First-principles data

PtPd3Rb2O6 (R-3m, rhombohedral) by HSE06 → theoretical least direct gap 2.96 eV
KSbTe2 (R-3m, rhombohedral) by HSE06 → theoretical least direct gap 1.66 eV, theoretical band gap with spin-orbit coupling 1.03 eV
Sb2Te2S (Pnma, orthorhombic) by HSE06 → theoretical least direct gap 0.87 eV
BiTiNbO6 (Pna21) by HSE06 → theoretical least direct gap 3.68 eV, theoretical band gap with spin-orbit coupling 3.55 eV
Ga3ZnON3 (P1, triclinic) by HSE06 → theoretical least direct gap 2.65 eV
Rb2Cu2ZrTe4 (C222) by HSE06 → theoretical least direct gap 2.08 eV, theoretical band gap with spin-orbit coupling 1.81 eV
orthorhombic perovskite yttrium indium oxide by HSE06 → theoretical least direct gap 4.28 eV, theoretical band gap with spin-orbit coupling 4.27 eV [measured: YInO3 (P63cm): band gap 3.8 eV (powder, diffuse reflectance edge)]
PtK2Se2 (Immm, orthorhombic) by HSE06 → theoretical least direct gap 2.63 eV